First-principles data

trigonal SrSi₂ (No. 164), (11-20) surface, film 9.9 angstroms in thickness
functional: DFT-PBE
WF: 3.5 eV

Sb4S3Te3 (Cm)
functional: PET-OMat-S+D3(BJ) (machine-learned potential)
bulk modulus B_0: 29 GPa

wolframite-type MnMoO₄
functional: LDA+U
remark: not the ground state
max. atomic spin moment m_s: 4.463 μB

tetragonal BaAl₄ (No. 139), Ga dopant on an Al site (5-fold site), +1.5% (001) epitaxial strain, dopant fraction 1/20
functional: DFT (LDA)
a: 4.544 angstrom
unit cell dimension c: 11.04 angstrom
mean distance between the dopant and its 5 nearest neighbours: 2.652 angstrom
per-atom volume change ΔV/V_0: -0.337 %

TaNbC (P3m1)
functional: DFT-PBE
remark: doubtful: it includes the strain energy of another functional's geometry
formation energy from the elements: -0.6 eV per atom

rock-salt BaS, As dopant on a S site, 1 out of 16
functional: DFT-PBE
remark: doubtful: it includes the strain energy of another functional's geometry
ΔE_sub: 3.2 eV

tetragonal PtPdSi (No. 119), neutral Si vacancy defect, 24-atom host supercell, chemical potentials taken from the elemental phases
functional: DFT-PBE
remark: doubtful: it includes the strain energy of another functional's geometry
E_f: 1.5 eV

cubic CoCuAl (No. 216), (110) surface, film 7.7 angstroms in thickness
functional: optB86b-vdW
remark: doubtful: it includes the strain energy of another functional's geometry
specific surface energy: 1.0 J m⁻²

RuB2-type OsB₂, (100) surface, film 8.6 angstroms in thickness
functional: DFT-PBEsol
specific surface energy: 2.7 J m⁻²

rutile HfO₂, (001) surface, film 6.4 angstroms in thickness
functional: HSE03
calculated min. direct gap: 5.435 eV
lab value: bulk HfO2 (monoclinic, P21/c): smallest direct gap 5.61 eV (powder, 300 K, diffuse reflectance)

orthorhombic SrGa₂Al₂ (No. 44), neutral Ga vacancy defect (5-fold site), 25-atom host supercell, chemical potentials taken from the elemental phases
functional: DFT-PBEsol
E_f: 1.2 eV

HfW2TiO8 (Pmmm)
functional: DFT-PBE
formation energy from the elements: -2.4 eV per atom

orthorhombic Bi₂Se₃ (No. 62), (100) surface, film 17.5 angstroms in thickness
functional: DFT (LDA)
mean nearest-neighbour distance: 2.765 angstrom
film thickness (nucleus to nucleus): 16.84 angstrom
minimum nearest-neighbour distance: 2.665 angstrom

hexagonal WS₂ (No. 194), two-dimensional crystal, 1 ML
functional: r2SCAN+rVV10
formation energy from the elements: -0.9 eV per atom

orthorhombic HfPtSi₂ (No. 31)
functional: DFT-PBE
a: 4.107 angstrom
b lattice parameter: 5.774 angstrom
unit cell dimension c: 5.297 angstrom
density: 11.36 g/cm^3
mean nearest-neighbour distance: 2.596 angstrom
minimum nearest-neighbour distance: 2.539 angstrom

rhombohedral Cd₂PI (No. 160), S dopant on a P site, 1 out of 7
functional: PBE+D3(BJ)
calculated largest spacing between adjacent energy levels near the Fermi level: 0.231 eV
calculated gap between the highest occupied and lowest unoccupied levels: 0.000 eV

rhombohedral In₂Al₂AsSb₃ (No. 160), Pb dopant on an In site (site 1 of 2), 1 out of 8
functional: vdW-DF-C09
remark: doubtful: it includes the strain energy of another functional's geometry
ΔE_sub: 1.1 eV

rhombohedral MgHf (No. 166), neutral Hf vacancy defect, supercell of 32 atoms
functional: LAK
electronic density of states near the Fermi level (within about 0.4 eV): 0.718 states/eV per atom

B2 CsH, (110) surface, film 16.3 angstroms in thickness
functional: PET-MAD-S 1.6 (machine-learned potential)
specific surface energy: 0.2 J m⁻²

CuGaSSe (P3m1)
functional: DFT-PBEsol
electronic density of states near the Fermi level (within about 0.4 eV): 0.269 states/eV per atom

orthorhombic CaSb₂ (No. 63), neutral Ca vacancy defect, supercell of 30 atoms
functional: DFT-PBEsol
electronic density of states near the Fermi level (within about 0.4 eV): 0.370 states/eV per atom

orthorhombic Fe₂PtNi (No. 47), (110) surface, film 8.6 angstroms in thickness
functional: DFT-PBE
WF: 4.9 eV

LiNbS3 (R3c), (11-20) surface, 9.5 Å film
functional: DFT-PBE
VBM depth below vacuum: 6.4 eV

tetragonal Li₂HgI₄ (No. 111), neutral Hg vacancy defect, supercell of 28 atoms
functional: HSE06@PBE
calculated largest spacing between adjacent energy levels near the Fermi level: 1.699 eV
calculated gap between the highest occupied and lowest unoccupied levels: 1.470 eV
net spin magnetisation per cell: 2 μB
max. atomic spin moment m_s: 0.244 μB

monoclinic YSc₂AlN₄ (No. 8), O dopant on a N site (next to 1 Al, 4 Sc and 1 Y), 1 out of 16
functional: DFT-r2SCAN
a: 10.52 angstrom
b lattice parameter: 3.160 angstrom
unit cell dimension c: 5.622 angstrom
mean distance between the dopant and its 6 nearest neighbours: 2.315 angstrom
per-atom volume change ΔV/V_0: -0.662 %

4H-CdI₂ (No. 186), two-dimensional crystal, 2 layers thick
functional: PBEsol+D3(BJ)
effective mass of electrons: 0.45 m0

theta-Al2Cu (I4/mcm), (101) surface, 3.7 Å film
functional: DFT-PBEsol
WF: 4.5 eV

monoclinic ordered Ge₂.₅Si₂.₅C (No. 6), Ga dopant on a Ge site (site 2 of 5), 1 out of 20
functional: PBEsol+D3(BJ)
remark: doubtful: it includes the strain energy of another functional's geometry
ΔE_sub: 0.4 eV

ThOs2Si2 (I4/mmm), (100) surface, 6.3 Å film
functional: DFT-PBEsol
specific surface energy: 2.6 J m⁻²

tetragonal NaZnSb (No. 129), Cu dopant on a Zn site, 1 out of 8
functional: DFT-PBEsol
electronic density of states near the Fermi level (within about 0.4 eV): 0.166 states/eV per atom

rhombohedral GeBiSbTe₄ (No. 160), two-dimensional crystal, 1 ML
functional: DFT-HSE06
calculated min. direct gap: 0.808 eV
lab value: bulk GeBiSbTe4 (trigonal, R-3m): band gap 0.2 eV

Mg3Zn2CdS3Se3 (P31m)
functional: DFT-PBEsol
density: 3.841 g/cm^3
mean nearest-neighbour distance: 2.410 angstrom
a: 7.031 angstrom
unit cell dimension c: 6.555 angstrom
average distance d_avg from Zn to the 4 nearest atoms: 2.409 angstrom
average distance d_avg from Cd to the 4 nearest atoms: 2.601 angstrom